CdZn2S3 in No. 119, +2% biaxial strain parallel to (001) by PBE+D3(BJ) → atomic volume 21.7 A^3/atom
GaBAsP in R3m, -0.75% uniaxial strain along [1-100] by r2SCAN+rVV10 → atomic volume 16.7 A^3/atom
W2MoO9 in No. 164, +1.5% axial strain in the [0001] direction by DFT-r2SCAN → atomic volume 13.8 A^3/atom
wurtzite AlSb by PBE+D3(BJ) → atomic volume 29.0 A^3/atom; vs observed: AlSb (F-43m): volume 28.86 Å³/atom (diffraction)
CuPt-ordered In0.5Ga0.5P in No. 160, +1.5% biaxial strain parallel to (0001) by GFN1-xTB (tight binding) → atomic volume 24.6 A^3/atom
L12 Pt3Ga in No. 221 by DFT-PBE → atomic volume 15.3 A^3/atom; vs observed: Pt3Ga (P4/mbm): volume 14.76 Å³/atom (diffraction)
Ba2TiTaO6 in No. 123, +0.8% axial strain in the [001] direction by revPBE → atomic volume 13.9 A^3/atom
Hf3Al3C5 in No. 194, +2% biaxial strain parallel to (0001) by CHGNet 0.3.0 (machine-learned potential) → atomic volume 12.3 A^3/atom